Simulation summary

NaMgScSe3 [R3m] by r2SCAN -> atomic volume 24.0 Å³ per atom
lithium metaborate [Pca21, no. 29] by r2SCAN -> atomic volume 7.2 Å³ per atom; vs experiment: LiBO2 (P21/c): volume = 9.26 Å³/atom (diffraction)
ordered In0.5Al0.5S [I-42d, no. 122] by r2SCAN -> atomic volume 24.8 Å³ per atom
Ca3Mg6SnGeSi3 [P63, no. 173] by r2SCAN -> atomic volume 22.6 Å³ per atom
PrBiO3 [R3c] by r2SCAN -> atomic volume 17.0 Å³ per atom
YZrFe4 [F-43m] by r2SCAN -> atomic volume 15.8 Å³ per atom
YMgAgPo3 [R3m, no. 160] by r2SCAN -> atomic volume 35.3 Å³ per atom
Mg4Te3S [Pmm2] by r²SCAN+rVV10 -> atomic volume 30.3 Å³ per atom
CuTa3O8 [P-62m, no. 189] by r2SCAN -> atomic volume 11.2 Å³ per atom
LiAlTiO4 [Imma, no. 74] by HSEsol -> atomic volume 9.5 Å³ per atom
SrIr2Ge2 [I4/mmm] by r²SCAN+rVV10 -> atomic volume 18.8 Å³ per atom
CuO [C2/c] by r²SCAN+U -> atomic volume 10.0 Å³ per atom; vs experiment: CuO (Cc): volume = 10.19 Å³/atom (diffraction)
LaCo2Ga [Pmma, no. 51] by r2SCAN -> atomic volume 18.3 Å³ per atom
Lu3Al2B3O12 [Ia-3d] by r2SCAN -> atomic volume 9.0 Å³ per atom
HfTiTaMo [F-43m, no. 216] by r2SCAN -> atomic volume 17.8 Å³ per atom
ordered Cd0.5Zn0.5Se [P-4m2, no. 115] by HSE06 -> atomic volume 25.9 Å³ per atom
La2BeO4 [Pnma, no. 62] by r2SCAN -> atomic volume 15.0 Å³ per atom
BiThTe [P4/nmm, no. 129] by r2SCAN -> atomic volume 31.5 Å³ per atom
ThTeSe2 [Pm] by vdW-DF-cx -> atomic volume 30.2 Å³ per atom
In4O6F [P-43m, no. 215] by r²SCAN+rVV10 -> atomic volume 12.5 Å³ per atom
La3Mg [P4/mmm] by r2SCAN -> atomic volume 35.2 Å³ per atom
PrCdZnFeO6 [P21, no. 4] by r2SCAN -> atomic volume 11.2 Å³ per atom
CsMg6Al5Te14 [P1] by r2SCAN -> atomic volume 34.4 Å³ per atom
Cu3TaTe3Se [R3m, no. 160] by r2SCAN -> atomic volume 25.6 Å³ per atom
Ni3ZnGe2 [P6/mmm, no. 191] by PBEsol -> atomic volume 13.7 Å³ per atom
ScHSe [P-6m2, no. 187] by r2SCAN -> atomic volume 13.9 Å³ per atom
indium sulfide [P3112, no. 151] by r2SCAN -> atomic volume 23.2 Å³ per atom; vs experiment: In2S3 (R-3c): volume = 21.83 Å³/atom (diffraction)
CsRbGeCl6 [F-43m, no. 216] by r²SCAN+rVV10 -> atomic volume 27.7 Å³ per atom
LaAg2O4 [C2/c] by r2SCAN -> atomic volume 13.8 Å³ per atom
InO(NO3) [P2/c] by r²SCAN+rVV10 -> atomic volume 12.5 Å³ per atom
NdCu2Ga2 [I4/mmm] by r2SCAN -> atomic volume 17.7 Å³ per atom
Ca5MgZn8O2N8 [R-3m, no. 166] by r2SCAN -> atomic volume 12.2 Å³ per atom